Task: estimate the HSEsol result for Na$_2$Ti$_2$Sb$_2$O [#139].
Answer: Ti spin moment 0.69 μB

Task: estimate the r2SCAN result for high-temperature GeS$_2$.
Answer: calculated minimum vertical gap between the valence and conduction bands 2.73 eV

Q: What does SCAN give for β-AgI [P63mc]?
A: The unit-cell edge length a is 4.618 Å and the cell parameter along the c axis is 7.574 Å.
In experiments on AgI (P63mc), a = 4.58, c = 7.49 Å (wurtzite, 93 K).

Task: estimate the optB88-vdW result for GaN.
Answer: stiffness matrix element C33 361 GPa, stiffness matrix element C44 89.6 GPa and stiffness matrix element C66 106 GPa
In experiments on GaN (P63mc), the C33 is 381 GPa (wurtzite, single crystal, GaN substrate), the C44 is 98 GPa (wurtzite, single crystal, 303 K, resonant ultrasound spectroscopy with laser-Doppler interferometry) and the C66 is 123 GPa (give or take 10).

Task: estimate the optB88-vdW result for CaF2 [Fm-3m].
Answer: bulk modulus K 86 GPa
Measurements on it find a bulk modulus of 81 GPa (fluorite, isothermal, diamond anvil cell XRD).

Task: estimate the SCAN result for Heusler Ru$_2$HfSn.
Answer: heat of formation -0.72 eV/atom

Task: estimate the PBEsol result for half-Heusler ErPdBi.
Answer: unit-cell edge length a 6.582 Å
As measured, ErPdBi (F-43m) has a = 6.595 Å (300 K, powder X-ray diffraction).

Task: estimate the LDA result for Ru$_2$MnGe [#225].
Answer: heat of formation -0.17 eV/atom

Task: estimate the AM05 result for LiSrAlF$_6$ (LiSAF).
Answer: unit-cell edge length a 5.122 Å and cell parameter along the c axis 10.266 Å
In the lab, it shows a = 5.084, c = 10.21 Å (LiCaAlF6 type).

Task: estimate the evGW0 result for RbPb2Cl5 [P21/c] (on the r2SCAN+rVV10 structure).
Answer: calculated VBM–CBM gap 5.83 eV
As measured, it has a band gap of 4.83 eV (monoclinic).

Q: What does r2SCAN give for orthorhombic LuFeO$_3$ [#62]?
A: The volume is 10.9 Å3/atom.
As measured, LuFeO3 (Pnma) has a volume of 10.94 Å³/atom (diffraction).

Q: What does SCAN give for V$_6$O$_{13}$ [#12]?
A: The net magnetic moment μ is 0.21 μB/atom.

Q: What does QSGW with the vertex give for CaO (at the r2SCAN geometry)?
A: The calculated minimum vertical gap between the valence and conduction bands is 7.77 eV.
Experimentally, it has a smallest direct gap of 6.88 eV (NaCl type, single crystal, 2 K, direct gap at X point).

Q: What does optB86b-vdW give for lacunar spinel GaMo$_4$S$_8$ [#216]?
A: The volume is 17.8 Å3/atom.
Experiment gives it a volume of 17.77 Å³/atom (diffraction).

Task: estimate the optB88-vdW result for AlTi$_4$N$_3$ [#194].
Answer: bulk modulus K 200 GPa
In experiments on it, the bulk modulus is 185 GPa (sound velocities).

Q: What does HSE06 give for alpha-Mg3Bi2 [P-3m1]?
A: The unit-cell edge length a is 4.669 Å and the cell parameter along the c axis is 7.367 Å.
In the lab, it shows a = 4.675, c = 7.416 Å (La2O3 type, low-temperature alpha form).

Task: estimate the LC-ωPBE result for potassium red bronze (KMo$_3$O$_9$) (r2SCAN+U relaxed structure).
Answer: calculated minimum vertical gap between the valence and conduction bands 5.43 eV

Q: What does revTPSS give for RbCu2VS4 [Ama2]?
A: The heat of formation is -0.79 eV/atom.

Task: estimate the HSEsol result for pyrite-type NiSe$_2$.
Answer: calculated minimum vertical gap between the valence and conduction bands 1.59 eV

Task: estimate the BLYP result for spinel-type K$_2$Hg(CN)$_4$.
Answer: bulk modulus K 14 GPa

Task: estimate the r2SCAN result for elpasolite Cs$_2$NaBiCl$_6$.
Answer: heat of formation -1.88 eV/atom

Q: What does r2SCAN give for spinel FeCr$_2$O$_4$?
A: The unit-cell edge length a is 8.354 Å.
In experiments on it, a = 8.377 Å (spinel).

Task: estimate the optB86b-vdW result for Co3O4 [Fd-3m].
Answer: heat of formation -1.18 eV/atom
Experiment gives it a formation enthalpy of -892 kJ/mol (cubic).

Q: What does revPBE+D3 give for galena (PbS)?
A: The heat of formation is -0.61 eV/atom.
In the lab, it shows a formation enthalpy of -100 kJ/mol (298 K).